{"formula": "LiAlO2(001) surface", "sg": "P41212", "case": "film thickness 4.7 Å", "xc": "PBE+D3(BJ)", "E_vac − E_VBM [eV]": 6.06}
{"formula": "WMoSTe3", "sg": "Cm", "case": "2D sheet, 1L nanosheet", "xc": "DFT (LDA)", "remark": "doubtful", "E_vac − E_VBM [eV]": 5.36}
{"formula": "Bi2S3", "sg": "R-3m", "case": "2D sheet, 1L nanosheet", "xc": "PBE+D3(BJ)", "E_vac − E_VBM [eV]": 6.39}
{"formula": "Si2CGe(11-20) surface", "sg": "P3m1", "case": "film thickness 3.4 Å", "xc": "DFT-r2SCAN", "E_vac − E_VBM [eV]": 5.07}
{"formula": "β-NaAlO2(010) surface", "case": "film thickness 7.1 Å", "xc": "SCAN", "E_vac − E_VBM [eV]": 5.99}
{"formula": "hexagonal LiI(10-10) surface", "case": "film thickness 11.9 Å", "xc": "DFT-HSE06", "E_vac − E_VBM [eV]": 7.30, "experiment": "LiI (Fm-3m): ionisation energy 7.3 eV (photoemission threshold)"}
{"formula": "BeCl2", "sg": "P-3m1", "case": "2D sheet, 2 layers thick", "xc": "rev-vdW-DF2", "E_vac − E_VBM [eV]": 7.78}
{"formula": "ordered AlTe0.5Se0.5", "case": "2D sheet", "xc": "HSEsol", "remark": "doubtful", "E_vac − E_VBM [eV]": 5.86}
{"formula": "CdZnS2", "case": "(11-20) film, about 8 Å thick (on the ordered crystal's own axes)", "xc": "HSE06@PBE", "E_vac − E_VBM [eV]": 6.87}
{"formula": "3R-MoS2", "sg": "R3m", "case": "sheet, 2 layers", "xc": "DFT-HSE06", "remark": "doubtful", "E_vac − E_VBM [eV]": 5.86, "experiment": "MoS2 (2H monolayer, P63/mmc): ionisation energy 6.02 eV (monolayer, UPS)"}
{"formula": "KYS2(11-20) surface", "sg": "R-3m", "case": "film thickness 4.1 Å", "xc": "DFT-PBE", "E_vac − E_VBM [eV]": 5.33}
{"formula": "MgZn3O4", "sg": "P3m1", "case": "(11-20) surface, 6.5 Å film", "xc": "vdW-DF", "E_vac − E_VBM [eV]": 5.78}
{"formula": "ordered CaCl1.5Br0.5(11-20) surface", "sg": "P-6m2", "case": "film thickness 7.1 Å", "xc": "DFT-PBEsol", "E_vac − E_VBM [eV]": 6.34}
{"formula": "WSSe", "sg": "Cm", "case": "sheet, 2 layers", "xc": "r2SCAN+D3(BJ)", "E_vac − E_VBM [eV]": 5.22}
{"formula": "matlockite (PbFCl)", "sg": "P4/nmm", "case": "(100) surface, 8.1 Å film", "xc": "DFT-HSE06", "E_vac − E_VBM [eV]": 7.42}
{"formula": "beta-Ga2Se3", "sg": "Cc", "case": "(010) surface, 5.8 Å film", "xc": "DFT-PBE", "E_vac − E_VBM [eV]": 5.42}
{"formula": "Hg2ZnSSe2(010) surface", "sg": "Cm", "case": "film thickness 8.5 Å", "xc": "DFT-PBE", "E_vac − E_VBM [eV]": 5.58}
{"formula": "Hg2AsI(11-20) surface", "sg": "R3m", "case": "film thickness 6.8 Å", "xc": "DFT (LDA)", "E_vac − E_VBM [eV]": 5.68}
{"formula": "Bi2TeSe2", "sg": "C2/m", "case": "2D sheet, 1L nanosheet", "xc": "PBE+D4", "E_vac − E_VBM [eV]": 5.55}
{"formula": "SrAl2Si2", "case": "(11-20) film, about 8 Å thick (on the ordered crystal's own axes)", "xc": "DFT-PBE", "E_vac − E_VBM [eV]": 3.74}
{"formula": "ordered SnS0.5Se0.5(11-20) surface", "sg": "R-3m", "case": "film thickness 8.3 Å", "xc": "MS2", "E_vac − E_VBM [eV]": 4.63}
{"formula": "AlB4As5(11-20) surface", "sg": "R3m", "case": "film thickness 7.0 Å", "xc": "DFT-PBEsol", "E_vac − E_VBM [eV]": 5.14}
{"formula": "AlGa3Se2S2", "case": "2D sheet", "xc": "DFT-PBEsol", "remark": "doubtful", "E_vac − E_VBM [eV]": 5.82}
{"formula": "Cd5S2Se2Te(100) surface", "sg": "Imm2", "case": "film thickness 6.4 Å", "xc": "DFT-PBEsol", "E_vac − E_VBM [eV]": 5.65}
{"formula": "stolzite (PbWO4)", "case": "(001)-oriented surface, film thickness 9.2 Å", "xc": "DFT-PBE", "E_vac − E_VBM [eV]": 7.26}
{"formula": "huebnerite MnWO4(001) surface", "case": "film thickness 7.5 Å", "xc": "DFT-PBEsol", "E_vac − E_VBM [eV]": 5.26}
{"formula": "ordered PtS0.5Se1.5", "sg": "Pm", "case": "2D sheet, 2 layers thick", "xc": "r2SCAN+D3(BJ)", "remark": "doubtful", "E_vac − E_VBM [eV]": 5.18}
{"formula": "Y2Si2O7", "case": "(110) film, about 11 Å thick, with Se for the outermost O", "xc": "HSE06@PBE", "E_vac − E_VBM [eV]": 7.21}
{"formula": "rock-salt CsCl", "sg": "Fm-3m", "case": "(110) surface, 12.2 Å film", "xc": "DFT (LDA)", "E_vac − E_VBM [eV]": 5.72, "experiment": "CsCl (Pm-3m): ionisation energy 7.71 eV (photoelectric threshold)"}
{"formula": "Hf3SeS5", "sg": "P31m", "case": "2D sheet, 1L nanosheet", "xc": "DFT-PBE", "E_vac − E_VBM [eV]": 6.37}
{"formula": "CuPt-ordered GaInAs2", "sg": "R3m", "case": "(11-20) surface, 8.3 Å film", "xc": "DFT-r2SCAN", "E_vac − E_VBM [eV]": 5.20}
{"formula": "Zn3S2Se(11-20) surface", "sg": "P3m1", "case": "film thickness 3.9 Å", "xc": "PBE+D3(BJ)", "E_vac − E_VBM [eV]": 5.93}